First-principles data

[N12-SX] As₂SSe₂ (R-3m), at 2 GPa: theoretical band-gap energy = 0.70 eV [measured: As2SSe2 (amorphous) at ambient pressure: optical gap = 1.62 eV (298 K, glass; edge at 15% transmission, 0.178 cm thick (absorption about 8 cm-1), optical transmission)]
[r2SCAN meta-GGA] Mn4FeRu3Ni4Ga4 (P-43m), +0.75% uniaxial strain along [111]: theoretical band-gap energy = 0.00 eV
[HSE06 hybrid DFT] CdLi₄N₂ (C2/m), (0001) biaxial strain, ε = +2.4%: theoretical band-gap energy = 1.57 eV
[DFT (PBEsol)] MnPd (P4/mmm), +2% biaxial strain in the (001) plane (remark: not the ground state): theoretical band-gap energy = 0.00 eV
[r2SCAN meta-GGA] Ni₄Al₃ (I4/mmm), using the Ti₃Ni₄ cell parameters: theoretical band-gap energy = 0.00 eV
[r2SCAN meta-GGA] Ti₃Ba₄O₁₀ (I4/mmm): theoretical band-gap energy = 2.16 eV
[LAK] TaNbAs2 (Pc): theoretical band-gap energy = 0.00 eV
[DFT (PBEsol)] Ga₂CuTe₄ (I-42m), initial structure Fmm2: theoretical band-gap energy = 0.00 eV
[DFT (PBEsol)] HfTl₂MgTe₄ (I-42m): theoretical band-gap energy = 1.10 eV
[HSE06+D3] Bi2Sb2Te3S3 (Pm): theoretical band-gap energy = 0.57 eV
[DFT (PBEsol)] Sn₃CoAgAu₇ (Imm2): theoretical band-gap energy = 0.00 eV
[N12-SX] ZnMnZr₂ (P4/mmm): theoretical band-gap energy = 0.00 eV
[DFT-LDA] Pt₆CrAs (P4/mmm): theoretical band-gap energy = 0.00 eV
[r2SCAN meta-GGA] CaTi2O4 (Cmcm), +3% shear strain between [100] and [001]: theoretical band-gap energy = 0.00 eV
[r2SCAN meta-GGA] Be₂Cd₃Se₄Te (R3m): theoretical band-gap energy = 0.55 eV
[HSE06 hybrid DFT] La₂SiO₅ (C2/c), (001) biaxial strain, ε = +1.5%: theoretical band-gap energy = 5.56 eV [measured: La2SiO5 (P21/c): optical gap = 4.94 eV (undoped, indirect Tauc plot, diffuse reflectance)]
[r2SCAN meta-GGA] Mn₂Ag₂ZnO₆ (R-3): theoretical band-gap energy = 1.50 eV
[DFT (PBEsol)] Sn₂Ba₇Li₂P₁₂O₄₀ (P-1): theoretical band-gap energy = 4.21 eV
[r²SCAN+D3(BJ)-ATM] C20H8S2 (P21/c), at 4.5 GPa: theoretical band-gap energy = 2.01 eV
[r²SCAN-L] ZnAl2Se4 (R-3m), +2% biaxial strain in the (0001) plane: theoretical band-gap energy = 1.20 eV [measured: unstrained ZnAl2Se4 (I-4): band gap = 3.52 eV (13 K, optical energy gap)]
[OFR2] Hg₂Cd₂MgTe₅ (C2/m), at 8 GPa: theoretical band-gap energy = 0.00 eV
[DFT-LDA] TiSe2 (P63mc), +1.6% biaxial strain in the (0001) plane: theoretical band-gap energy = 0.00 eV [measured: unstrained TiSe2 (P-3m1): band gap = 0.07 eV]
[r²SCANh] MgSn₂O₃ (Pmn2₁), +2% (001) biaxial strain, out-of-plane dimension fixed: theoretical band-gap energy = 2.34 eV
[r2SCAN meta-GGA] Co₂La₂Mg (Cmmm), ferromagnetic (001) sheets with alternating magnetization: theoretical band-gap energy = 0.00 eV
[mTASK] Ru₂Ge₃ (R-3c), +1% (10-10) biaxial strain, out-of-plane dimension fixed: theoretical band-gap energy = 0.34 eV [measured: unstrained Ru2Ge3 (high-temperature, P-4c2): band gap = 0.34 eV (thermal gap)]
[DFT-LDA] ZrHfO₄ (Cmmm), under +0.75% shear between [100] and [001]: theoretical band-gap energy = 3.57 eV
[r2SCAN meta-GGA] Ac₂CaO₄ (I4/mmm): theoretical band-gap energy = 2.96 eV
[B3PW91] C18H10Se4 (P-1), on the lattice of C18H10Te4: theoretical band-gap energy = 1.28 eV
[DFT (PBEsol)] Sn₃Ge₃Se₅Te (P4mm), (001) biaxial strain, ε = -0.8%: theoretical band-gap energy = 0.00 eV
[HLE17] X2-Y₂SiO₅ (C2/c), (010) biaxial strain, ε = +1.5%: theoretical band-gap energy = 6.00 eV [measured: unstrained Y2SiO5 (C2/c): optical gap = 6.69 eV (8 K)]
[HISS] Ni₄ZrHf₂As₄ (I-42m): theoretical band-gap energy = 0.87 eV
[DFT (PBEsol)] Al₂NiPt (Fm-3m): theoretical band-gap energy = 0.00 eV